DFT results

Crystal, Space group, System, Theory, Remark, Result, lab value
Sc2LuAl3O9, Cmmm, -, MACE-MPA-0 (machine-learned potential), -, atomic volume 9.8 Å³ per atom, -
wurtzite GaP, P63mc, +3% biaxial strain in the (0001) plane, DFT-PBEsol, -, atomic volume 21.5 Å³ per atom, unstrained GaP (F-43m): volume = 20.24 Å³/atom (diffraction)
HfMnW, Imma, -, SevenNet-0 (machine-learned potential), -, E_f -0.25 eV/atom, -
Pb3AsPO8, R3m, at 2 GPa, DFT (LDA), doubtful, orientationally averaged effective hole mass (harmonic average) 1.542 m₀, -
InGaSe2, -, two-dimensional structure, DFT-PBEsol, -, mean nearest-neighbor separation 2.554 Å; thickness between the outermost atoms 5.095 Å; length of lattice vector a 3.862 Å; average Se-site bond length (3 nearest neighbors) 2.556 Å, -
La2Ag4MgTl, P4/mmm, -, PET-MAD-S 1.6 (machine-learned potential), -, lowest zone-centre optic mode frequency (negative when imaginary) -31.53 cm-1, -
Zn4SSeTe2, P-42m, -, DFT (LDA), -, atomic volume 23.6 Å³ per atom, -
NiO, P42/mmc, +2% uniaxial strain along [100], DFT-r2SCAN, -, atomic volume 9.8 Å³ per atom, unstrained NiO (Fm-3m): volume = 9.11 Å³/atom (diffraction)